DFT results

HSE06 predicts that tetragonal K₂MgCrF₆ in No. 123 has a calculated band gap of 4.0 eV.
r2SCAN predicts that tetragonal NaBi(CO₃)₂ in No. 111 has a formation energy of -1.5 eV atom⁻¹.
r2SCAN+rVV10 predicts that hexagonal Ba₃TiS₅ in No. 193 has an atomic volume of 24 Å^3/atom. In experiments on Ba3TiS5 (I4/mcm), the volume is 27.40 Å³/atom (diffraction).
r2SCAN predicts that hexagonal CeOs₃B₂ in No. 191 has a net spin moment of 0.0 Bohr magnetons per atom.
r2SCAN+U predicts that orthorhombic BeV₂O₆ in No. 40 has a net spin moment of 0.0 Bohr magnetons per atom.
r2SCAN gives hexagonal Hf₂ZrTi₆ in No. 191 a formation energy of 0.0 eV atom⁻¹.
HSE06 gives tetragonal BiCdO₂Br in No. 107 a calculated minimum direct energy gap of 2.86 eV.
DD-RSH-CAM with spin-orbit coupling gives trigonal Ba₅Lu₂Hf₅O₁₈ in No. 143 a calculated bandgap difference (lowest direct − fundamental, DD-RSH-CAM) of 0.05 eV.
r2SCAN0 gives orthorhombic KLaF₄ in No. 62 an atomic volume of 16 Å^3/atom.
r2SCAN+U gives MnU2O6 in I4/mmm a net spin moment of 0.8 Bohr magnetons per atom.
HSE06 predicts that hexagonal TlPdF₃ in No. 194 has a calculated minimum direct energy gap of 3.78 eV.
r2SCAN predicts that GdTiNbN4 in I212121 has a net spin moment of 0.0 Bohr magnetons per atom.
r2SCAN gives Li2BaMn2As3 in P-4m2 a formation energy of -0.8 eV atom⁻¹.
HSE06 gives orthorhombic RbKS in No. 62 a calculated band gap of 3.4 eV.
r2SCAN+U gives tetragonal Ba₂Fe₂O₅ in No. 139 a net spin moment of 0.0 Bohr magnetons per atom.
r2SCAN+rVV10 gives trigonal Mn₃Se₂S₄ in No. 156 a formation energy of -0.8 eV atom⁻¹.